DFT results

With r²SCAN, we obtain for β-Zr2N2S (remark: without LO-TO splitting) a highest-frequency Γ mode without LO–TO splitting of 647 cm-1.

Calculations on orthorhombic CaZnCd2F8 (Immm, orthorhombic) with PET-OMat-S (machine-learned potential) (remark: without LO-TO splitting) yield a highest-frequency Γ mode without LO–TO splitting of 445 cm-1.

With GFN1-xTB (tight binding), we obtain for orthorhombic InGaAlP3 (Imm2, orthorhombic) (remark: without LO-TO splitting) a highest-frequency Γ mode without LO–TO splitting of 379 cm-1.

Calculations on trigonal YIn2N3 (P-3m1, trigonal) with GGA-PBEsol (remark: without LO-TO splitting) yield a highest-frequency Γ mode without LO–TO splitting of 562 cm-1.

With GGA-PBEsol, we obtain for a sheet of WMoSe4 (remark: without LO-TO splitting) a highest-frequency Γ mode without LO–TO splitting of 343 cm-1.

Calculations on K5AgS3 (P-62m) with r²SCAN+rVV10 (remark: without LO-TO splitting) yield a highest-frequency Γ mode without LO–TO splitting of 260 cm-1.

With LDA, we obtain for orthorhombic Mn2FeCo (Pmmm, orthorhombic) (remark: without LO-TO splitting) a highest-frequency Γ mode without LO–TO splitting of 339 cm-1.

With MACE-MPA-0+D3(BJ) (machine-learned potential), we obtain for tetragonal KLaSn2O6 (P4/mmm, tetragonal) (remark: without LO-TO splitting) a highest-frequency Γ mode without LO–TO splitting of 737 cm-1.

With GGA-PBE, we obtain for cubic Laves phase LaAl2 (remark: without LO-TO splitting) a highest-frequency Γ mode without LO–TO splitting of 297 cm-1.

Calculations on C (Fd-3m) with GGA-PBEsol (remark: without LO-TO splitting) yield a highest-frequency Γ mode without LO–TO splitting of 1304 cm-1. Experiment gives it a highest zone-centre phonon of 1332.3 cm⁻¹ (diamond, triply degenerate, only first-order mode, Raman).

With r²SCAN, we obtain for anti-CdI2-type Ta2C (-1.5% biaxial strain in the (0001) plane) (remark: without LO-TO splitting) a highest-frequency Γ mode without LO–TO splitting of 674 cm-1.

With MACE-MPA-0 (machine-learned potential), we obtain for trigonal BeZnSeTe (P3m1, trigonal) (remark: without LO-TO splitting) a highest-frequency Γ mode without LO–TO splitting of 447 cm-1.

With GGA-PBEsol, we obtain for hexagonal Th5Sn3 (P63/mcm, hexagonal) (remark: without LO-TO splitting) a highest-frequency Γ mode without LO–TO splitting of 157 cm-1.

Calculations on tetragonal SrC2 (I4/mmm, tetragonal) (+3% uniaxial strain along [001]) with GGA-PBE (remark: without LO-TO splitting) yield a highest-frequency Γ mode without LO–TO splitting of 1841 cm-1. When unstrained SrC2 (I4/mmm) is measured, the highest zone-centre phonon is 1850 cm⁻¹ (powder).

Calculations on D022 MoAl3 with r²SCAN (remark: without LO-TO splitting) yield a highest-frequency Γ mode without LO–TO splitting of 388 cm-1.

With PET-OMAD-S (machine-learned potential), we obtain for trigonal InGaSb2N4 (P3m1, trigonal) (remark: without LO-TO splitting) a highest-frequency Γ mode without LO–TO splitting of 631 cm-1.

Calculations on trigonal WMoS2Se2 (P3m1, trigonal) (+1% biaxial strain in the (0001) plane) with r²SCAN+rVV10 (remark: without LO-TO splitting) yield a highest-frequency Γ mode without LO–TO splitting of 439 cm-1.

With MACE-MPA-0 (machine-learned potential), we obtain for trigonal Rh3Si2 (P-3m1, trigonal) (+2% biaxial strain in the (0001) plane, other dimensions held) (remark: without LO-TO splitting) a highest-frequency Γ mode without LO–TO splitting of 301 cm-1.

Calculations on tetragonal InP (I4/mcm, tetragonal) with MACE-MPA-0 (machine-learned potential) (remark: without LO-TO splitting) yield a highest-frequency Γ mode without LO–TO splitting of 245 cm-1. Experimentally, InP (zinc blende, F-43m) has a highest zone-centre phonon of 302 cm⁻¹ (confocal micro-Raman).

Calculations on rhombohedral BaSc2HfO6 (R32, rhombohedral) with MACE-MPA-0 (machine-learned potential) (remark: without LO-TO splitting) yield a highest-frequency Γ mode without LO–TO splitting of 709 cm-1.

With PET-MAD-S 1.6 (machine-learned potential), we obtain for YSc2GaN4 (I-4m2) (remark: without LO-TO splitting) a highest-frequency Γ mode without LO–TO splitting of 598 cm-1.

With PET-MAD-S 1.6 (machine-learned potential), we obtain for PbHg2S2Se (P3m1) (remark: without LO-TO splitting) a highest-frequency Γ mode without LO–TO splitting of 265 cm-1.

Calculations on Cs3NiF5 (P4/mbm) with MACE-MPA-0 (machine-learned potential) (remark: without LO-TO splitting) yield a highest-frequency Γ mode without LO–TO splitting of 473 cm-1.

With GGA-PBE, we obtain for Pb2TeS (P4/mmm) (+1.8% shear strain between [110] and [001]) (remark: without LO-TO splitting) a highest-frequency Γ mode without LO–TO splitting of 86 cm-1.